Calculations on Ni₃In₂Bi₅ (C2/m) with r2SCAN meta-GGA yield a formation energy of -0.06 eV/atom.
Calculations on LaGeO₂(PO₄) (P-1) (nonmagnetic calculation) with r²SCAN+rVV10 yield a density of 5.56 g/cm³ and a cohesive energy of 5.98 eV/atom.
With r2SCAN meta-GGA, we obtain for SrGaS3 (Cmmm) a volume of 22.6 Å³/atom.
With anisotropic Eliashberg theory in r²SCAN, we obtain for Nb₂W₃Mo₄ (P-3m1) a superconducting temperature by anisotropic Eliashberg theory in r2SCAN of 0.0 K.
With r2SCAN meta-GGA, we obtain for HfFeCu₂ (Fm-3m) a net magnetic moment of 0.63 μB/atom.
Calculations on Fe₃CrO₆ (Ia-3) with r²SCAN+U yield a formation energy of -1.85 eV/atom.
With r²SCAN+rVV10, we obtain for Mg₂Ga₂PN₅ (Cmc2₁) a computed band gap of 3.14 eV.
Calculations on NbReCo (Imma) with r2SCAN meta-GGA yield a net magnetic moment of 0.00 μB/atom.
Calculations on ZnBe₂N₂ (R-3m) with r2SCAN meta-GGA yield a computed band gap of 1.03 eV.
With r²SCAN+DMFT at 600 K with a fixed double counting, paramagnetic, we obtain for MnTaTe2 (P3m1) (double counting: fixed, bands: r2scan, kelvin: 600) a paramagnet's gap by DMFT of 0.0 eV, a lasting local moment by DMFT of 1.92 μB and an instantaneous local moment by DMFT of 2.55 μB.
Calculations on TlInSe2 (I4/mcm) (start: r²SCAN) with GW (G₀W₀@r²SCAN) yield a computed band gap of 1.39 eV. As measured, TlInSe2 (I4/mcm) has a band gap of 1.18 eV (300 K, optical absorption edge).
With r2SCAN meta-GGA, we obtain for HfCrSn₂ (Pmmm) a density of 9.31 g/cm³, an energy above competing phases of 172 meV/atom, a cohesive energy of 4.12 eV/atom and a states at Fermi level of 0.36 per eV per atom.
With r²SCAN+U, we obtain for Mg₂Zn₂NiO₅ (R-3m) a bulk modulus of 185 GPa.
With HSE06 hybrid DFT, we obtain for CdBeSe₂ (Pna2₁) a volume of 22.2 Å³/atom.
With G₀W₀@HSE06 with spin-orbit coupling, we obtain for Li2Hg2Te3 (R-3m) (start: HSE06) a margin of the class by G0W0 of 0.38 eV, an inversion energy by G0W0 (negative if inverted) of 0.38 eV and a lasting inversion energy by G0W0 of 0.38 eV.
Calculations on Nb₂V₅O₁₀ (P-1) with r2SCAN meta-GGA yield a largest atomic moment of 1.93 μB, a magnetisation of 0.00 T and a lead of parallel spins over the best other order of -253 meV per magnetic atom.
With r2SCAN meta-GGA, we obtain for Mn₃Co₂Al₃ (P4/mmm) a density of 6.06 g/cm³, a cohesive energy of 4.08 eV/atom and a states at Fermi level of 0.334 per eV per atom.
With r2SCAN meta-GGA, we obtain for Mo₃C₂ (P-3m1) a bulk modulus of 302 GPa.
With r2SCAN meta-GGA, we obtain for Ti₂NbAl₂ (C2/m) a volume of 16.5 Å³/atom.
Calculations on Rh4Ga2P (P4/mmm) with r2SCAN meta-GGA yield a formation energy of -0.65 eV/atom.
With r²SCAN+U, we obtain for copper orthoborate (C2/m) a net magnetic moment of 0.00 μB/atom.
Calculations on LaRuSiO₅ (C2/c) with r2SCAN meta-GGA yield a largest atomic moment of 0.44 μB, a magnetisation of 0.00 T and a lead of parallel spins over the best other order of -65 meV per magnetic atom.
With r²SCAN+U, we obtain for CaLaW₂O₇ (C2/c) a density of 7.58 g/cm³ and an energy above competing phases of 57 meV/atom.
With r²SCAN+U, we obtain for Ca₄TiO₅ (R-3) a largest atomic moment of 0.93 μB, a magnetisation of 0.00 T and a lead of parallel spins over the best other order of -106 meV per magnetic atom.